Calculated properties

Q: What does HSE06@PBE give for ordered W₀.₅Mo₀.₅S₂ [Pm, No. 6] (under biaxial strain of -1% in the (001) plane)?
A: The calculated energy gap is 1.38 eV.
When unstrained W0.5Mo0.5S2 (alloy, P63/mmc) is measured, the band gap is 1.4 eV (photoluminescence at ambient conditions).

Task: estimate the r2SCAN result for zinc-blende MnN (under biaxial strain of -2% in the (110) plane).
Answer: calculated energy gap 0.16 eV

Task: estimate the r2SCAN+D4 result for NiAs-type BaO [P6₃/mmc, No. 194].
Answer: calculated energy gap 2.91 eV
Experiment gives BaO (NaCl structure, Fm-3m) a band gap of 3.98 eV (2 K, direct, at X).

Q: What does HSE06+D3(BJ) give for TiSiN₂O [Cc, No. 9] (under biaxial strain of +2.4% in the (001) plane)?
A: The calculated energy gap is 3.65 eV.

Task: estimate the HSE06@PBE result for Ba2LaNbO6 [C2/m] (-1.5% uniaxial strain along [001]).
Answer: calculated energy gap 4.98 eV

Task: estimate the HSE06 result for CuC₅N₃H₄S [P2₁, No. 4].
Answer: calculated energy gap 2.55 eV

Q: What does WC give for ZnSe2 [Pa-3] (on the lattice of CdSe2)?
A: The calculated energy gap is 0.59 eV.

Q: What does GW (G0W0 from PBE) give for InGaAlP3 [Imm2]?
A: The calculated energy gap is 2.15 eV.